Computed values

## CuMg<sub>2</sub>GaS<sub>4</sub> (I-42m)
GW (G0W0 from r²SCAN) results
calculated minimum direct band gap: 3.21 eV
calculated fundamental gap including spin–orbit effects: 3.20 eV
calculated direct gap E<sub>g</sub>,dir with spin-orbit coupling included: 3.20 eV

## KCr<sub>4</sub>VSe<sub>8</sub> (P-1)
HSE06 results
calculated minimum direct band gap: 1.10 eV

## CuMg<sub>2</sub>AlSe<sub>4</sub> (I-42m)
GW (G0W0 from r²SCAN) results
calculated minimum direct band gap: 3.08 eV
calculated fundamental gap including spin–orbit effects: 3.06 eV
calculated direct gap E<sub>g</sub>,dir with spin-orbit coupling included: 3.06 eV

## tetragonal scheelite BiVO4 (I41/a), on the r2SCAN structure
G0W0 from PBE results
calculated minimum direct band gap: 3.40 eV

## Ag2BeSnSe4 (I-4)
GW (G0W0 from r²SCAN) results
calculated minimum direct band gap: 1.66 eV
calculated fundamental gap including spin–orbit effects: 1.62 eV
calculated direct gap E<sub>g</sub>,dir with spin-orbit coupling included: 1.62 eV

## Rb6Cl5 (C2/m)
HSE06 results
calculated minimum direct band gap: 0.95 eV

## γ-tritin tetranitride, based on the r2SCAN crystal structure
an optimally tuned hybrid with spin-orbit coupling results
calculated minimum direct band gap: 1.56 eV
expt.: band gap 1.6 eV (powder, soft X-ray absorption and emission spectroscopy)

## Cu<sub>2</sub>SnS<sub>3</sub> (dicopper tin trisulfide) (Cc), using the HSE06-relaxed structure
G0W0 from HSE06 results
calculated minimum direct band gap: 0.98 eV

## Ag<sub>3</sub>SbSe<sub>4</sub> (I-42m)
GW (G0W0 from HSE06) results
calculated minimum direct band gap: 0.79 eV

## Co2MnO6 (C2/m)
r²SCAN+U+rVV10 results
calculated minimum direct band gap: 1.51 eV

## Co<sub>3</sub>TeO<sub>8</sub> (C2/m)
HSE06 results
calculated minimum direct band gap: 2.28 eV
calculated fundamental gap including spin–orbit effects: 2.12 eV

## Ca<sub>2</sub>MnTaO<sub>6</sub> (P-1)
r²SCAN+U results
calculated minimum direct band gap: 1.45 eV
calculated fundamental gap including spin–orbit effects: 1.28 eV

## SnHgCu2Te3S (Cm)
GW (G0W0 from HSE06) results
calculated minimum direct band gap: 0.52 eV

## CuFe<sub>2</sub>F<sub>8</sub>·2H<sub>2</sub>O (C2/c)
HSE06 results
calculated minimum direct band gap: 4.85 eV

## SrAg<sub>2</sub>GeSe<sub>2</sub>S<sub>2</sub> (C2)
GW (G0W0 from r²SCAN) results
calculated minimum direct band gap: 1.71 eV
calculated fundamental gap including spin–orbit effects: 1.41 eV
calculated direct gap E<sub>g</sub>,dir with spin-orbit coupling included: 1.71 eV

## Ag<sub>5</sub>SbS<sub>4</sub> (Cmc2<sub>1</sub>), based on the r2SCAN crystal structure
G0W0 from HSE06 results
calculated minimum direct band gap: 1.86 eV
expt.: band gap 1.62 eV (stephanite, powder, diffuse reflectance spectroscopy)

## Cu<sub>3</sub>AsSe<sub>2</sub>S<sub>2</sub> (C2)
GW (G0W0 from HSE06) results
calculated minimum direct band gap: 0.45 eV

## Cu<sub>2</sub>CdGeSe<sub>3</sub>S (Cm)
GW (G0W0 from r²SCAN) results
calculated minimum direct band gap: 0.86 eV
calculated fundamental gap including spin–orbit effects: 0.84 eV
calculated direct gap E<sub>g</sub>,dir with spin-orbit coupling included: 0.84 eV

## layered perovskite distrontium titanate, based on the r2SCAN crystal structure
G0W0 from HSE06 results
calculated minimum direct band gap: 4.44 eV

## B4 zinc monoxide, based on the r2SCAN crystal structure
G0W0 from r²SCAN results
calculated minimum direct band gap: 3.14 eV
expt.: band gap 3.2 eV (300 K)

## Pb4V2O4(Se2O5)(SeO3)4 (Fdd2), on the r2SCAN structure
G0W0 from r²SCAN, plus r²SCAN's shift by spin-orbit coupling results
calculated minimum direct band gap: 4.13 eV

## BaLa<sub>2</sub>ZnO<sub>5</sub> (I4/mcm)
GW (G0W0 from r²SCAN) results
calculated minimum direct band gap: 5.32 eV
calculated fundamental gap including spin–orbit effects: 5.09 eV
calculated direct gap E<sub>g</sub>,dir with spin-orbit coupling included: 5.32 eV
expt.: optical gap 4.7 eV (roughly, from a Tauc plot for an indirect gap, at an unstated temperature, by diffuse reflectance, on a powder)

## SrRhF6 (P-1)
HSE06 results
calculated minimum direct band gap: 2.32 eV

## LaCeAg2O2Se2 (P4mm)
HSE06 results
calculated minimum direct band gap: 2.16 eV

## K2NiP2 (Cmcm)
GW (G0W0 from r²SCAN) results
calculated minimum direct band gap: 1.37 eV
QP weight at the VBM: 0.63
quasi-particle pole strength at the conduction band bottom: 0.72

## Tl<sub>2</sub>Hg<sub>3</sub>S<sub>4</sub> (C2/c), geometry from r2SCAN plus rVV10 nonlocal correlation
G0W0 from r²SCAN results
calculated minimum direct band gap: 2.62 eV

## CdSnSb2 (I-42d)
GW (G0W0 from HSE06) results
calculated minimum direct band gap: 0.20 eV

## Pb<sub>2</sub>V<sub>2</sub>O<sub>5</sub>(SeO<sub>3</sub>)<sub>2</sub> (P-1), based on the r2SCAN crystal structure
G0W0 from r²SCAN results
calculated minimum direct band gap: 4.06 eV

## CuIn<sub>3</sub>Sb<sub>2</sub>Te<sub>2</sub> (P-4m2)
GW (G0W0 from HSE06) results
calculated minimum direct band gap: 0.63 eV

## BaPdS<sub>2</sub> (Cmcm)
GW (G0W0 from r²SCAN) results
calculated minimum direct band gap: 1.19 eV
calculated fundamental gap including spin–orbit effects: 1.19 eV
calculated direct gap E<sub>g</sub>,dir with spin-orbit coupling included: 1.19 eV

## CuGa<sub>3</sub>As<sub>2</sub>Te<sub>2</sub> (P-4m2)
GW (G0W0 from r²SCAN) results
calculated minimum direct band gap: 0.98 eV
calculated fundamental gap including spin–orbit effects: 0.86 eV
calculated direct gap E<sub>g</sub>,dir with spin-orbit coupling included: 0.86 eV

## MgZn4O5 (P3m1)
GW (G0W0 from r²SCAN) results
calculated minimum direct band gap: 3.42 eV
calculated fundamental gap including spin–orbit effects: 3.40 eV
calculated direct gap E<sub>g</sub>,dir with spin-orbit coupling included: 3.40 eV
expt.: Mg0.2Zn0.8O (wurtzite, P63mc): band gap 3.58 eV (film, 300 K, UV-Vis transmittance and reflectance); Zn0.8Mg0.2O (alloy, Fm-3m): smallest direct gap 4.73 eV (film, abstract says band gap)